Simulation summary

We ran Stillinger-Weber (force field) on Zn6SeS2Te3 [P31m, no. 157] ((0001) in-plane biaxial strain of +0.8%) and found that its energy relative to the unstrained cell is 1.650 meV/atom and its mean in-plane stress, positive in tension is 1.357 GPa.

When SrPbZr2O6 [I-42m, no. 121] (uniaxial strain ε = +1% along [100]) is calculated with DFT-PBEsol (remark: doubtful), the hole mass (harmonic mean over directions) is 1.652 m_e.

When ordered In0.75Ga0.25Se [Pm, no. 6] is calculated with HSE06@PBE, the calculated smallest direct gap is 0.951 eV.

We ran DFT (r2SCAN) on NbWSSe3 [P3m1] and found that its density of states within about 0.2 eV of the Fermi level is 0.470 states/eV per atom.

We ran MACE-MPA-0 (machine-learned potential) on HfTa2O6 [P-3m1, no. 164] (remark: doubtful: it relaxed to a cell whose proportions differ from the given one's by over 8%) and found that its bulk modulus is 293 GPa.

When Ga3PAs2 [P3m1, no. 156] is calculated with DFT-PBE, the mean electron mass is 0.04 m_e.

When HfZr2CN2 [I4mm, no. 107] (under biaxial strain of +2.4% in the (001) plane, other dimensions fixed) is calculated with MACE-MPA-0 (machine-learned potential), the energy relative to the unstrained cell is 25.72 meV/atom and the mean in-plane stress, positive in tension is 13.07 GPa.

We ran DFT-PBE on PtCoOSe [R3m, no. 160] and found that its density is 10.15 g/cm³, its mean distance to the nearest neighbour is 2.075 Å, its lattice constant a is 3.145 Å, its lattice constant c is 20.00 Å and its mean distance from the Pt site to its first shell of neighbours is 1.996 Å.

When PtCoIr2O6 [P2/m, no. 10] is calculated with PBE+U, the volume is 11.5 Å³/atom.

In experiments on NbN (hexagonal), the formation enthalpy is -56.8 kcal/mol, or -1.23 eV/atom. When anti-NiAs-type niobium mononitride (NiAs-type input structure) is calculated with DFT (LDA) (remark: doubtful: it includes the strain energy of another functional's geometry), the energy of formation is -1.42 eV/atom.

In the lab, Si (Fd-3m) shows a transverse speed of sound of 5.84 km/s (approximate, anisotropic). In the lab, Si (diamond, Fd-3m) shows a Debye temperature of 647 K (0 K). We ran GFN1-xTB (tight binding) on silicon-XII and found that its transverse speed of sound in a polycrystal is 4.364 km/s and its elastic Debye temperature is 531.9 K.

We ran DFT-PBE on CoNi2Si6 [I4/mmm] (-0.5% biaxial strain in the (110) plane) and found that its volume is 13.1 Å³/atom.

We ran PBE+D3(BJ) on SnPtS4 [P-3m1, no. 164] ((0001) in-plane biaxial strain of +2.25%) and found that its hole mass (harmonic mean over directions) is 0.907 m_e, its energy relative to the unstrained cell is 10.49 meV/atom and its mean in-plane stress, positive in tension is 3.720 GPa.

When Hf6CoNi3Si6 [Cm, no. 8] is calculated with DFT-PBEsol, the lattice constant a is 9.782 Å, the lattice constant b is 3.802 Å, the lattice constant c is 12.76 Å, the density is 10.32 g/cm³, the mean distance to the nearest neighbour is 2.429 Å and the β of the conventional cell is 90.20 °.

We ran rigid-ion Morse (force field) on BaCaTi2O6 [Amm2, no. 38] ((001) in-plane biaxial strain of -1%) (remark: doubtful) and found that its energy relative to the unstrained cell is 2.726 meV/atom and its mean in-plane stress, positive in tension is -3.661 GPa.

We ran DFT-PBEsol on Ta3NbO10 [Cm] (+0.75% biaxial strain in the (100) plane) and found that its volume is 13.9 Å³/atom.

When rutile CrO2 [P42/mnm] is calculated with hybrid DFT (HSE06) (remark: not the ground state), the largest spin moment on one atom is 1.940 μB.

We ran DFT-PBEsol on HfZr3N4 [Cmmm] and found that its density of states within about 0.2 eV of the Fermi level is 0.333 states/eV per atom.

When RhCo [Fd-3m, no. 227] is calculated with RPBE, the density of states within about 0.4 eV of the Fermi level is 1.323 states/eV per atom, the spin polarisation near the Fermi level is -36.72 % and the largest spin moment on one atom is 1.941 μB.

When NbP (I41md) is measured, the bulk modulus is 207 GPa (synchrotron XRD in a diamond anvil cell). When NbP [Fm-3m] is calculated with SevenNet-l3i5 (machine-learned potential), the bulk modulus is 151 GPa.

When BaCaNb2O6 [P4/mmm, no. 123] (+1.8% shear, axes [001] and [110]) is calculated with DFT-PBE, the density of states within about 0.2 eV of the Fermi level is 0.241 states/eV per atom.

As measured, HfO2 (phase not stated) has a smallest direct gap of 5.9 eV. When hafnia (HfO2) [Pca2_1, no. 29] is calculated with LAK, the calculated smallest direct gap is 5.280 eV.

We ran revPBE on Nb2Ge3C5 [R3m, no. 160] (lattice parameters set to Nb2Si3C5 values) and found that its density of states within about 0.2 eV of the Fermi level is 0.363 states/eV per atom.

We ran PET-OMat-S (machine-learned potential) on InGaPAs [Pmm2] and found that its shear modulus (Hill average) is 33.55 GPa, its Young's modulus (Hill average) is 84.64 GPa, its Poisson's ratio (Hill average) is 0.261, its Vickers hardness (empirical estimate) is 5.066 GPa, its longitudinal speed of sound in a polycrystal is 4.646 km/s and its transverse speed of sound in a polycrystal is 2.641 km/s.